crystal	symmetry	system	functional	remark	result	experiment
Ag1 Ba4 Cu1 In2 O8	I4/mmm	-	SOGGA	doubtful: it includes the strain energy of another functional's geometry	formation enthalpy -1.60 eV per atom	-
CuTlTe2	I-42d	on the lattice of CuInTe2	r2SCAN	-	DOS within ~0.2 eV of EF 0.065 states/eV per atom	-
Ag6SeO6	R-3	+1% biaxial strain in the (11-20) plane	PBEsol	-	DOS within ~0.4 eV of EF 0.227 states/eV per atom; energy difference ΔE with respect to the unstrained lattice 0.530 meV atom⁻¹; mean in-plane stress (negative in compression) 0.733 GPa	-
Ag7 Cu1	P4/mmm	-	mBEEF	doubtful: it includes the strain energy of another functional's geometry	formation enthalpy 0.03 eV per atom	-
Co1 Cu5 Pd3	Imm2	at 20 GPa	TM	doubtful: the cells may be in different spin or electronic states, so their differences needn't come from the stated change	DOS within ~0.2 eV of EF 0.638 states/eV per atom; spin polarization around the Fermi energy -51.54 %; largest on-site spin moment 1.731 μ_B	-
As1 B4 N2 P1	Cm	on the lattice of B4N2PSb	TM	-	DOS within ~0.2 eV of EF 0.200 states/eV per atom	-
CsRbPdC2	P3m1	-	PBEsol	-	theoretical lowest direct band-gap energy E_dir 1.632 eV	-
Ti3Mo2Cu	P-3m1	-	EAM (force field)	without LO-TO splitting	ω_max(Γ) 267 cm^-1	-
RhCuSn3	I4mm	-	BEEF-vdW	-	formation enthalpy -0.07 eV per atom	-
Cl1 K2 N2	C2/m	+2.25% uniaxial strain along [100]	r2SCAN	-	distance from potassium to the furthest atom in its first coordination sphere 3.145 Å; average transverse strain -0.671 %	-
Al2 As3 In2 P1	Cmmm	at 8 GPa	LDA	-	DOS within ~0.2 eV of EF 0.440 states/eV per atom	-
Cd2GeSiN4	I-42m	-	B3PW91	-	theoretical bandgap energy 1.99 eV	-
C8H7BrO2	P-1	-1% biaxial strain in the (001) plane	HSE06+D3(BJ)	-	theoretical lowest direct band-gap energy E_dir 3.345 eV	-
Br6 K1 Re1	R-3	-	r2SCAN+SOC	-	DOS within ~0.2 eV of EF 0.513 states/eV per atom; largest on-site spin moment 1.718 μ_B; largest single-atom μ_orb (magnitude) 0.091 μ_B	-
Pb4 S3 Te1	C2/m	-	PBEsol	doubtful	hole effective mass (harmonic mean over directions) 0.115 mₑ	-
metacinnabar (HgS)	-	+1.2% uniaxial strain along [110]	HLE16	-	onset of the high-absorption region (α ≥ 10/μm) 2.033 eV; reflectivity at 589 nm 22.79 %; n(589 nm) 2.722; imaginary part of the refractive index at 589 nm 0.499; n(193 nm) 1.512; imaginary part of the refractive index at 193 nm 0.039	unstrained HgS (F-43m): refractive index 3.37 (at 589 nm, cation coordination 4, mean if anisotropic)
Ge2 Mn1 Pd1 Sr1	I-4m2	-	SCAN	-	magnetization M 0.69 μB/atom	-
C1 Ge2 Mn2 Zr2	I4/mmm	-	PBEsol	-	G_VRH 105.6 GPa; Young's modulus E in the Hill approximation 264.5 GPa; elastic stiffness c11 347.6 GPa; elastic stiffness c12 141.2 GPa; elastic stiffness c13 70.58 GPa; elastic stiffness c33 347.2 GPa	-
Cs3 Na1 S4	Immm	-	rMGGAC	-	theoretical lowest direct band-gap energy E_dir 2.353 eV	-
β-SnSe	Cmcm	+1.5% biaxial strain in the (001) plane	M06-SX	-	theoretical lowest direct band-gap energy E_dir 0.961 eV	unstrained SnSe (orthorhombic, Pnma): smallest direct gap 1.2 eV (300 K)
CoSc2O	R-3m	-1% uniaxial strain along [0001]	PBEsol	-	DOS within ~0.2 eV of EF 0.669 states/eV per atom; Fermi velocity averaged over the Fermi surface 3.208 10⁵ m/s; energy difference ΔE with respect to the unstrained lattice 0.714 meV atom⁻¹; stress along the uniaxial loading direction (positive for tension) -2.087 GPa	-
baddeleyite-type TiO2	-	-	PBEsol	-	bulk modulus B 197 GPa	bulk modulus 304 GPa (powder, X-ray diffraction at 15-42 GPa)
Sc2Ni9Ga	P4/mmm	+1.2% biaxial strain in the (001) plane	r2SCAN	-	magnetization M 0.18 μB/atom	-
Ge5 In2 Sn3 Sr4 Zn6	Fmm2	-1.5% biaxial strain in the (001) plane	r2SCAN	-	distance from zinc to the furthest atom in its first coordination sphere 2.832 Å; ε⊥ (normal to the (001) plane) 0.796 %	-
Mg4RuZn3	P4/mmm	-	r2SCAN	-	DOS within ~0.2 eV of EF 0.379 states/eV per atom	-
CuBiO2	P21/m	-	PBEsol	without LO-TO splitting	ω_max(Γ) 634 cm^-1	-
Ca8 Cl8 Se1 Te3	C2/m	-	r2SCAN	-	formation enthalpy -2.20 eV per atom	-
Pb4Sn3Se7	R3m	-	r2SCAN	-	formation enthalpy -0.56 eV per atom	-
Bi2 Li1 Na1 Te4	P2/m	-	PET-MAD-S 1.6 (machine-learned potential)	without LO-TO splitting	ω_max(Γ) 159 cm^-1	-
AgAuCdSiS4	I-4	-	HSE06	-	me* 0.20 mₑ	-
Ti2ZnGa	P4/mmm	+2.4% biaxial strain in the (001) plane	r2SCAN	-	V/N 15.6 Å³ per atom	-
As1 In2 P1	P-3m1	-	PET-OMat-S (machine-learned potential)	-	V/N 22.9 Å³ per atom	-